Calculated properties

h-ScN was studied in PET-MAD-S 1.6+D3(BJ) (machine-learned potential), where its B0 equals 160 GPa. Experiment gives ScN (Fm-3m) a bulk modulus of 221 GPa (powder, synchrotron XRD in a diamond anvil cell to 53.9 GPa). Within DFT-PBEsol, HfNbN2 in Imma, No. 74 (at 10 GPa) is found to have a volume per atom of 11 Å³/atom. InAlO3 in P63/mmc was studied in DFT-PBEsol, where its length of lattice vector a equals 3.256 angstrom, its cell parameter along the c axis equals 11.91 angstrom, its D_calc equals 5.767 g/cc and its ⟨dNN⟩ equals 1.940 angstrom. Mg3CdO4 in Pm-3m, No. 221 (at 3 GPa) was studied in DFT-PBEsol (remark: without LO-TO splitting), where its ω_max(Γ) equals 585 cm-1. D022 Ni3Ta was studied in revPBE, where its calculated Eg equals 0.0 eV. Cu3S2Se in P-6m2, No. 187 (+2.4% uniaxial strain along [0001], other dimensions held) was studied in SevenNet-l3i5 (machine-learned potential), where its strain energy per atom equals 4.453 meV atom⁻¹ and its σ_uniaxial (tensile > 0) equals 3.229 GPa. MgO in P4/nmm, No. 129 was studied in PBEsol+D3, where its volume per atom equals 14 Å³/atom. When MgO (Fm-3m) is measured, the volume is 9.34 Å³/atom (diffraction). Within DFT (LDA), B2NP in P3m1, No. 156 (remark: without LO-TO splitting) is found to have an ω_max(Γ) of 986 cm-1. Ge4SSe3 in P-1, No. 2 was studied in HSE06@PBE (remark: doubtful: the k-points may have missed a band edge, or a crossing of bands), where its calculated Eg equals 1.5 eV. When GeS0.25Se0.75 (alloy, Pnma) is measured, the band gap is 1.27 eV (nanostructure, diffuse reflectance). A sheet of ZrPbS2Se2 was studied in DFT (LDA) (remark: doubtful), where its work function φ equals 6.2 eV. In3P2As in Cm, No. 8 (-1% biaxial strain in the (001) plane) was studied in DFT-PBEsol, where its calculated Eg equals 0.2 eV. Within GFN1-xTB (tight binding), rutile TiO2 (-0.5% biaxial strain in the (001) plane) is found to have a volume per atom of 9 Å³/atom. When unstrained TiO2 (P42/mnm) is measured, the volume is 10.39 Å³/atom (diffraction). Within DFT-PBE, Zr2SnPtS8 in C2/m (C2/m order with 67% unlike pairs) is found to have a volume per atom of 23 Å³/atom. Within SevenNet-0 (machine-learned potential), Sr2NbSnO6 in P4/mmm is found to have a lowest zone-center optical phonon frequency (negative if imaginary) of 36.74 cm-1. Within DFT-PBE, KScTi2O6 in P4/mmm is found to have a lowest zone-center optical phonon frequency (negative if imaginary) of -262.8 cm-1. Fe3Ni3C2 in C2, No. 5 (-3% uniaxial strain along [001]) was studied in DFT-PBEsol, where its length of lattice vector a equals 7.885 angstrom, its b-axis lattice constant equals 4.623 angstrom, its cell parameter along the c axis equals 4.176 angstrom, its D_calc equals 8.019 g/cc, its ⟨dNN⟩ equals 1.875 angstrom and its minimum first-shell distance around Fe equals 1.875 angstrom.